DFT results

Within r²SCAN+rVV10, In2SnTe [I-42d] (remark: without LO-TO splitting) is found to have a highest optical phonon frequency at Γ of 199 cm⁻¹.
Within r²SCAN+rVV10, MgS₂O₆F₂ [P-3] (remark: without LO-TO splitting) is found to have a highest optical phonon frequency at Γ of 1280 cm⁻¹.
NiPtIrO₆ [P-31c] was studied in r²SCAN+U (remark: without LO-TO splitting), where its highest optical phonon frequency at Γ equals 660 cm⁻¹.
Ge₂TeS [P2₁/m] was studied in r²SCAN (remark: without LO-TO splitting), where its highest optical phonon frequency at Γ equals 296 cm⁻¹.
Cs₂Ni₃S₄ [P6₃/mmc] was studied in r²SCAN+rVV10 (remark: without LO-TO splitting), where its highest optical phonon frequency at Γ equals 381 cm⁻¹.
CuFeSe₂ [P-42m] was studied in r²SCAN (remark: without LO-TO splitting), where its highest optical phonon frequency at Γ equals 256 cm⁻¹.
Within r²SCAN+rVV10, Ba₄SnSb₄ [P4₂/nmc] (remark: without LO-TO splitting) is found to have a highest optical phonon frequency at Γ of 176 cm⁻¹.
Within r²SCAN, CaMg₂Rh [Pnma] (remark: without LO-TO splitting) is found to have a highest optical phonon frequency at Γ of 300 cm⁻¹.
Within r²SCAN+rVV10, SrYAgTeSe₂ [Cmcm] (remark: without LO-TO splitting) is found to have a highest optical phonon frequency at Γ of 193 cm⁻¹.
CsYCdSe₃ [Cmcm] was studied in r²SCAN+rVV10 (remark: without LO-TO splitting), where its highest optical phonon frequency at Γ equals 219 cm⁻¹.
Sr2LaAgSe4 [P2/m] was studied in r²SCAN+rVV10 (remark: has imaginary modes; without LO-TO splitting), where its highest optical phonon frequency at Γ equals 179 cm⁻¹.
zabuyelite (Li₂CO₃) [C2/c] was studied in r²SCAN (remark: without LO-TO splitting), where its highest optical phonon frequency at Γ equals 1489 cm⁻¹. Experiment gives it a highest zone-centre phonon of 1468 cm⁻¹ (powder, ATR infrared spectroscopy).
RbNi(CN)₂Br [I4/mmm] was studied in r²SCAN (remark: has imaginary modes; without LO-TO splitting), where its highest optical phonon frequency at Γ equals 2232 cm⁻¹.
Within r²SCAN, LaBiSnO₆ [P-31c] (remark: without LO-TO splitting) is found to have a highest optical phonon frequency at Γ of 624 cm⁻¹.
Within r²SCAN, Ga₂TiO₅ [C2/c] (remark: without LO-TO splitting) is found to have a highest optical phonon frequency at Γ of 769 cm⁻¹.
Within r²SCAN+rVV10, Na₂H₂P₂O₆·6H₂O [C2/c] (remark: without LO-TO splitting) is found to have a highest optical phonon frequency at Γ of 3626 cm⁻¹.
Within r²SCAN+U, spinel CoFe2O4 [Fd-3m] (remark: without LO-TO splitting) is found to have a highest optical phonon frequency at Γ of 659 cm⁻¹. Measurements on it find a highest zone-centre phonon of 696 cm⁻¹ (single crystal, 298 K, highest Raman-active mode, Raman spectroscopy).
Within r²SCAN, SrNb₂O₆ [P-31m] (remark: has imaginary modes; without LO-TO splitting) is found to have a highest optical phonon frequency at Γ of 743 cm⁻¹.
Within r²SCAN, Ag₂CdSiS₄ [I-42m] (remark: without LO-TO splitting) is found to have a highest optical phonon frequency at Γ of 505 cm⁻¹.
Within r²SCAN, Cu₂O(AsO₄) [Pnnm] (remark: has imaginary modes; without LO-TO splitting) is found to have a highest optical phonon frequency at Γ of 839 cm⁻¹.
Sc2Ti4O9 [Cc] was studied in r²SCAN+U (remark: without LO-TO splitting), where its highest optical phonon frequency at Γ equals 678 cm⁻¹.
C₂H₃KN₈O₂ [P-1] was studied in r²SCAN+rVV10 (remark: without LO-TO splitting), where its highest optical phonon frequency at Γ equals 3599 cm⁻¹.
Within r²SCAN, YPd [Cmcm] (remark: without LO-TO splitting) is found to have a highest optical phonon frequency at Γ of 169 cm⁻¹.
Within r²SCAN, SrLa₂WO₇ [P2₁/c] (remark: without LO-TO splitting) is found to have a highest optical phonon frequency at Γ of 794 cm⁻¹.